Computed values

formula & symmetry & system & functional & calculated band gap [eV] & experiment \\
\hline
Zn4SO3 & P-43m & - & HSE06 & 1.81 & - \\
hafnium zirconium sulfide Hf2ZrS6 & R-3 & - & PBE+D3(BJ) & 0.77 & - \\
zirconium titanium silicide ZrTiSi2 & Pmc21 & (010) facet, slab thickness = 15.4 Å & r2SCAN & 0.00 & - \\
hexagonal gallium mononitride & - & - & HSE06@PBE & 2.94 & band gap = 3.4 eV (hexagonal) \\
In2TeS & - & nanosheet & PBE0@PBE & 2.74 & - \\
3R-CuRhO2 & - & (10-10) facet, slab thickness = 3.6 Å & PW91 & 0.00 & bulk CuRhO2 (3-layer polytype, R-3m): band gap = 1.9 eV (powder, absorption edge in diffuse reflectance) \\
In2AlSb3 & P3m1 & (11-20) surface, 6.8 Å film & PBE0@PBE & 1.21 & - \\
gallium aluminum antimonide GaAlSb2 & P3m1 & (11-20) facet, slab thickness = 4.3 Å & HSE06@PBE & 1.96 & - \\